r2SCAN run on Y-Mg-Pd compound YMgPd (space group #189) finished: cell volume per atom = 22 A^3/atom
r2SCAN+rVV10 run on Rb2CdSnTe4 (space group I-42m), (110) surface finished: γ_surf = 0.3 J m-2
r2SCAN run on Zr2GaSb3 (space group P-4m2) finished: shear modulus G = 67 GPa, Young modulus = 164 GPa
r2SCAN run on tantalum niobium carbide (Ta5NbC6) (space group #12) finished: calculated density = 13.30 g cm⁻³, E_hull (compound itself excluded from the hull) = 5 meV/atom, cohesive energy = 8.34 eV/atom, DOS at the Fermi level = 0.28 per eV per atom
r2SCAN run on copper titanium sulfide (Cu4TiS4) (space group #121) finished: shear modulus G = 40 GPa, Young modulus = 103 GPa
r2SCAN+rVV10 run on barium zinc sulfide (Ba2ZnS3) (space group #62) finished: calculated band-gap energy = 2.4 eV [lab value: band gap 3.18 eV (powder, optical absorption spectrum)]
G0W0 from r2SCAN run on MgZr(BO3)2 (space group R-3) finished: calculated G₀W₀ quasiparticle band gap = 7.25 eV
r2SCAN run on magnesium chromium oxide (MgCrO4) (space group #88), (1 1 4) surface plane, spin-paired calculation finished: γ_surf = 0.4 J m-2
r2SCAN run on La-Au-In compound LaAu2In4 (space group #62) finished: bulk elastic modulus = 77 GPa
r2SCAN+rVV10 run on C6H9AsO6 (space group #161) finished: shear modulus G = 4 GPa, Young modulus = 12 GPa
r2SCAN run on Ta2S3 (space group P21/m), (10-1) surface finished: E_ad (intact H2O, r2SCAN) = -0.81 eV
r2SCAN run on BaAl2Sb2O7 (space group R32), (01-12) surface finished: γ_surf = 0.9 J m-2
r2SCAN+U run on magnesium molybdenum oxide (Mg4Mo3O12) (space group #62) finished: O vacancy formation energy E_vac at the surface = 4.23 eV
r2SCAN run on sodium uranium oxide (Na2UO4) (space group #55) finished: self-trapped hole level depth = 0.95 eV, E_ST(h⁺) = 0.34 eV
r2SCAN run on CrB-type YGe, (0 1 0) surface plane (remark: on (010), next to Y) finished: r2SCAN activation energy for dissociation of adsorbed H2 = 0.46 eV, r2SCAN E_act for surface dissociation of H2 (gas-phase initial state) = 0.301 eV, energy of dissociatively adsorbed H2 with adjacent fragments, using the r²SCAN functional = -0.73 eV, r2SCAN saddle-point energy for H2 dissociation = 0.30 eV
r2SCAN run on Heusler GaTiNi2 (space group #225) finished: shear modulus G = 57 GPa, Young modulus = 154 GPa